Computed values

According to PBEsol, a free-standing 2D crystal of ordered GeSe$_{0.5}$Te$_{0.5}$ (-1.5% biaxial strain in its plane) (remark: doubtful) has a CBM depth below vacuum of 3.6 eV.

According to r2SCAN, Co$_2$MgAsP [Cm] has a ρ$_{calc}$ of 5.973 g/cm³, an average nearest-neighbour interatomic distance of 2.325 Å, a lattice parameter along the a axis of 9.168 Å, a cell length b of 5.212 Å, a unit-cell parameter c of 9.793 Å and a lattice parameter β (conventional cell) of 117.8 deg.

At the SevenNet-l3i5 (machine-learned potential) level, GdOCl [P4/nmm] shows a volume per atom of 18 Å3/atom.

According to GW (G0W0@r2SCAN), Zr$_3$Hf$_3$Y$_4$O$_{18}$ [Cm] has a theoretical minimum direct band gap of 4.484 eV.

According to HSE06, NiN4H6O4 [C2/m] (at 4 GPa) has a theoretical bandgap energy of 3.0 eV.

According to LDA, SnHfSe$_2$Te$_2$ [Cm] (on the lattice of HfTiSe2Te2) has a mean density of states in a window of roughly ±0.2 eV centred on E$_F$ of 0.257 states/eV per atom.

At the HSE06 level, In$_2$O$_3$ [Cmc2$_1$] (-3% biaxial strain in the (001) plane) shows a theoretical bandgap energy of 2.8 eV. Measurements on unstrained In2O3 (bixbyite, Ia-3) find a band gap of 2.7 eV (indirect, from optical absorption, approximate).

According to r2SCAN, CaTaNO2 [P4/mmm, no. 123] has a Θ$_D$ (elastic) of 608.3 K.

At the HSE06+BSE level, SNF3 [Pnma] shows a binding energy of the lowest zero-momentum exciton of 3.377 eV, an energy of the lowest optically active exciton of 2.699 eV and a n at 589 nm including e–h interaction of 1.652.

According to AM05, Ag$_2$AsOF$_5$ [Imm2] has an electron effective mass m* of 0.59 m_e.

At the HSE06 level, Cs2AuH5 [I4mm] (-1% biaxial strain in the (001) plane) shows a theoretical bandgap energy of 2.3 eV.

According to PBEsol, CuMoF6 [R-3] has a ΔH$_f$ of -2.1 eV/atom.

At the r2SCAN+D3(BJ)-ATM level, C$_2$Cl$_{16}$Si$_6$ [P-1] (at 3 GPa) shows an electron effective mass m* of 1.03 m_e.

At the HSE06 level, Ag$_2$Te$_3$ [Immm] (remark: doubtful: it includes the strain energy of another functional's geometry) shows a ΔH$_f$ of 0.0 eV/atom.

At the r2SCAN level, Co$_3$Mn$_2$Ge [P-3m1] shows a volume per atom of 11 Å3/atom.

At the r2SCAN+SOC level, PdTa$_4$ [I4/m] (at 2.5 GPa) shows a theoretical bandgap energy of 0.0 eV.

At the r2SCAN level, PbTi$_2$KO$_6$ [C2/c] shows a theoretical bandgap energy of 0.0 eV.

At the PBEsol+SOC level, Cu$_2$USi$_2$ [P4/nmm] shows a mean density of states in a window of roughly ±0.2 eV centred on E$_F$ of 1.462 states/eV per atom, a maximum local spin moment of 1.632 μB and a largest orbital moment magnitude on any atom of 2.348 μB. In experiments on Cu2USi2 (I4/mmm), the ordered moment is 2 μB (for U, neutron powder diffraction).

At the PBEsol level, NiVSi [Pnma] (+2.4% uniaxial strain along [001]) shows a mean density of states in a window of roughly ±0.4 eV centred on E$_F$ of 0.777 states/eV per atom, a strain energy of 4.262 meV per atom and a longitudinal stress in uniaxial tension (+) or compression (−) of 4.864 GPa.

According to r2SCAN+rVV10, SnSTe [Cm] has a ΔH$_f$ of -0.2 eV/atom.

According to PBEsol, PbMn$_4$Sr$_2$Si$_3$ [Amm2] has a volume per atom of 18 Å3/atom.

At the SevenNet-0 (machine-learned potential) level, Mo$_5$TiGe$_2$ [P-4m2] shows a C$_{44}$ of 56.27 GPa, a Voigt-Reuss-Hill Poisson ratio ν$_{VRH}$ of 0.348, an aggregate compressional wave velocity V$_P$ of 5.972 km s⁻¹, a transverse wave speed c$_T$ in a polycrystalline solid of 2.883 km s⁻¹ and a Θ$_D$ (elastic) of 388.7 K.

At the PBEsol level, Hf5IrGa2 [I4/mmm] shows a theoretical bandgap energy of 0.0 eV.

At the r2SCAN level, Cs4Au2AsP [Amm2] (-2.4% uniaxial strain along [100]) shows a directionally averaged hole effective mass (harmonic mean) of 0.943 m_e, a strain energy of 1.041 meV per atom and a longitudinal stress in uniaxial tension (+) or compression (−) of -0.358 GPa.